Calculated properties

Crystal  Symmetry  Case  Theory  Calculated smallest direct gap [eV]  experiment
C<sub>20</sub>H<sub>17</sub>N<sub>3</sub>O<sub>3</sub>  P1  at a pressure of 1.5 GPa  DD-PBE0  5.252  -
α-quartz SiO2  P3221  -  GW (G0W0 from PBEsol)  9.180  SiO2 (P42/mnm): optical gap = 8.75 eV (single crystal, 290 K, optical absorption threshold)